Simulation summary

compound; space group; case; method; remark; result; measured
Ge1 Pt2 Si1 Ti2; Pm; -; PBEsol; -; "calculated widest gap near the Fermi level 0.883 eV; calculated gap between filled and empty levels 0.883 eV"; -
Cd3 S2 Se4 Zn3; Cm; As_{S} (site 2 of 2), site fraction 1/6; HSE06; doubtful: the run may have ended in a false, metastable or unconverged electronic or spin state; "calculated widest gap near the Fermi level 1.323 eV; calculated gap between filled and empty levels 0.000 eV; largest spin moment on one atom 0.268 μB"; -
Co2Mn3O8; C2/m; neutral Mn-on-Co antisite, 26-atom cell; HISS; -; "calculated widest gap near the Fermi level 2.737 eV; calculated gap between filled and empty levels 2.737 eV; net spin moment of the cell 4 μB; largest spin moment on one atom 4.238 μB"; -
Se10 Sn4 Zr1; P-3m1; neutral Vac_{Se} (site 4 of 5), 45-atom simulation cell; DD-RSH-CAM; -; "calculated widest gap near the Fermi level 0.954 eV; calculated gap between filled and empty levels 0.954 eV"; -
skippenite (Bi2Se2Te); R-3m; Lu_{Bi}, x_Lu = 7.14%; rev-vdW-DF2; -; "calculated widest gap near the Fermi level 0.765 eV; calculated gap between filled and empty levels 0.765 eV"; undoped Bi2Se2Te (alloy, R-3m): band gap 0.25 eV (ARPES at 10-80 K)
Bi2S2Se; -; neutral Bi-on-S antisite in a sheet, 35-atom cell; HSE06; -; "calculated widest gap near the Fermi level 0.917 eV; calculated gap between filled and empty levels 0.231 eV; net spin moment of the cell 1 μB; largest spin moment on one atom 0.303 μB"; -
In2 S7 Sn3; P2_1/m; neutral Vac_{Sn} (site 1 of 3), 48-atom simulation cell; HSE06; doubtful; calculated widest gap near the Fermi level 0.619 eV; -
H2 O6 P2 Zr1; -; N_{O} in a sheet, site fraction 1/18; PBEsol; -; "calculated widest gap near the Fermi level 3.148 eV; calculated gap between filled and empty levels 0.609 eV"; -
Ba3Hf2O7; I4/mmm; Ca substituting for Ba (9-fold site), 1 in 6; HSE06; -; "calculated widest gap near the Fermi level 5.201 eV; calculated gap between filled and empty levels 5.201 eV"; -
O4 Pb3; Pbam; Tl_{Pb} (site 1 of 2), x_Tl = 16.7%; vdW-DF2; -; "calculated widest gap near the Fermi level 0.592 eV; calculated gap between filled and empty levels 0.000 eV"; undoped O4 Pb3 (red lead, P42/mbc): band gap 2.14 eV
Pb2SeTe; C2/m; -; PBEsol; -; "calculated widest gap near the Fermi level 0.391 eV; calculated gap between filled and empty levels 0.391 eV"; PbSe0.5Te0.5 (alloy, Fm-3m): band gap 0.3 eV (300 K, optical gap)
Ag2 Al2 S1 Te3; C2; P_{S}, site fraction 1/6; AM05; -; "calculated widest gap near the Fermi level 1.064 eV; calculated gap between filled and empty levels 0.000 eV"; -